Experimentally, Ru2La (Fd-3m) has a volume of 19.49 Å³/atom (diffraction).
Q: What does GGA-PBEsol give for C15 Ru2La?
A: The atomic volume is 18.3 Å3/atom.

Task: estimate the RPBE result for Ag2PtIr in #123.
Answer: magnetic moment 0.20 μB per atom

Q: What does GGA-PBE give for CaCN2 in R-3m (at 8 GPa)?
A: The harmonic mean of the directional hole effective masses is 0.787 m_e.

Q: What does GGA-PBE give for ε-titanium hydride?
A: The density of states N(E) averaged over approximately E_F ± 0.2 eV is 0.486 states/eV per atom.

Measurements on Mg (P63/mmc) find a volume of 23.24 Å³/atom (diffraction).
Task: estimate the GGA-PBEsol result for hcp Mg in P63/mmc.
Answer: atomic volume 22.5 Å3/atom

Q: What does SevenNet-0 (machine-learned potential) give for Al3NiCoPt in #99?
A: The atomic volume is 12.8 Å3/atom.

Q: What does LDA give for Ga2La in #191?
A: The Debye temperature derived from elastic moduli is 337.0 K.

Task: estimate the r²SCAN result for Ta2WCN2 in P-6m2 (remark: doubtful).
Answer: intrinsic resistivity at 300 K 96.4 μΩ cm